rock-salt BrLi by DFT (LDA) -> theoretical direct band gap 5.096 eV [experiment: band gap 7.9 eV]
O2Si (C2221) by non-SCC DFTB (tight binding) -> mean atomic volume 14 Å3/atom [experiment: volume 15.08 Å³/atom (diffraction)]